First-principles data

Task: estimate the PBEsol+D3(BJ) result for gallium monosulfide (No. 166).
Answer: energy of formation -0.84 eV per atom
As measured, GaS (P63/mmc) has a formation enthalpy of -194.1 kJ/mol (298 K).

Q: What does TPSS give for SrNi2As2 (No. 139)?
A: The energy of formation is -0.65 eV per atom.

Q: What does rev-vdW-DF2 give for boron nitride (No. 42) (at 1.5 GPa)?
A: The volume is 8.6 Å³ per atom.
In the lab, BN (F-43m) at ambient pressure shows a volume of 5.91 Å³/atom (diffraction).

Task: estimate the MACE-MPA-0 (machine-learned potential) result for Sn2Ge2SSe3 (R3m) (-0.75% uniaxial strain along [11-20]) (remark: without LO-TO splitting).
Answer: top optical phonon 224 cm⁻¹

Q: What does LDA give for Li2LaBiS4 (No. 10)?
A: The volume is 20.8 Å³ per atom.

Task: estimate the PBEsol result for Mg5ZnSe (No. 123).
Answer: elastic constant C33 59.96 GPa, elastic constant C44 4.91 GPa, Poisson's ratio (Hill average) 0.407, longitudinal speed of sound in a polycrystal 4.192 km/s, transverse speed of sound in a polycrystal 1.663 km/s and elastic Debye temperature 201.1 K

Q: What does HISS give for stannite Cu2HgSnSe4 (+1.5% [110] uniaxial strain)?
A: The volume is 24.7 Å³ per atom.
In the lab, unstrained Cu2HgSnSe4 (I-42m) shows a volume of 24.25 Å³/atom (diffraction).

Task: estimate the HISS result for CoN (F-43m) (at 3 GPa).
Answer: density of states within about 0.2 eV of the Fermi level 0.605 states/eV per atom and mean Fermi velocity 5.741 10⁵ m/s

Q: What does r2SCAN give for RuPtO4 (No. 65) (biaxial ε∥ = -1.2%, (001) plane)?
A: The volume is 10.5 Å³ per atom.

Q: What does r2SCAN give for PrIrPt (No. 74) (-3% [100] uniaxial strain)?
A: The volume is 18.7 Å³ per atom.

Q: What does SOGGA11-X give for Al4PAs3 (Pmm2) (-4.5% uniaxial strain along [001])?
A: The calculated smallest direct gap is 3.470 eV.

Task: estimate the r²SCAN+rVV10 result for Pt3GeSe4Te4 (No. 8).
Answer: energy of formation -0.35 eV per atom